How well do first-principles methods describe HfMnGe (P-62m)?

Lattice constant c. Calculations give 3.774 Å with r2SCAN meta-GGA and 3.767 Å with DFT (PBEsol). In the lab it is 3.803 Å.

Lattice constant a. Calculations give 6.536 Å with DFT (PBEsol). In the lab it is 6.699 Å.